rocksalt SnTe
functional: r2SCAN meta-GGA
volume: 32.3 Å³ per atom
observed: volume 31.45 Å³/atom (diffraction)

NbP [I41md], neutral niobium vacancy, in the niobium-rich limit, using a cell of 36 atoms
functional: DFT (PBE)
remark: doubtful
defect formation energy: 4.47 eV

WTiSe2Te2 [P-6m2], neutral tungsten on the titanium site, relative to the pure elements, supercell of 24 atoms
functional: PET-MAD-S 1.6 (machine-learned potential)
remark: doubtful: it includes the strain energy of another functional's geometry
defect formation energy: 1.73 eV

Fe3Co2Ni7 [P2/m]
functional: DFT (PBEsol)
density of states within about 0.4 eV of the Fermi level: 0.813 states/eV per atom
spin polarisation near the Fermi level: -47.96 %
largest spin moment on one atom: 2.736 μB

La2Pt3AuSnSi3 [P1]
functional: PET-OMat-S (machine-learned potential)
bulk modulus: 111 GPa

Nb2CTe(100) surface [Imm2], t_film = 4.8 Å
functional: DFT (PBEsol)
density of states within about 0.2 eV of the Fermi level: 0.615 states/eV per atom

periclase (MgO), (110) slab, t_film = 6.0 Å
functional: r2SCAN meta-GGA
mean distance to the nearest neighbour: 1.992 Å
distance between the film's outermost nuclei: 4.364 Å
shortest distance between two atoms: 1.985 Å

SnSi2N4 [P21/m]
functional: DFT (PBEsol)
remark: without LO-TO splitting
top optical phonon: 1010 cm⁻¹

Sc2AlN3 [I4/mmm]
functional: DFT (PBEsol)
remark: doubtful: the gap is so narrow that the bands may be crossed or inverted
calculated band gap: 0.14 eV

ordered Mg0.5Zn0.5O(11-20) surface [P3m1], t_film = 8.2 Å
functional: rigid-ion Morse (force field)
surface energy: 1.27 J/m²

ScBiO2Te [I4mm], Cd substituting for Bi, 1 in 5
functional: PET-OMat-S (machine-learned potential)
substitution energy: 0.12 eV

β-tin Si(001) surface [I41/amd], t_film = 4.6 Å
functional: r2SCAN meta-GGA
work function: 3.96 eV
observed: Si (Fd-3m): work function 4.85 eV (single crystal, (001) face, 2x1 reconstructed clean surface)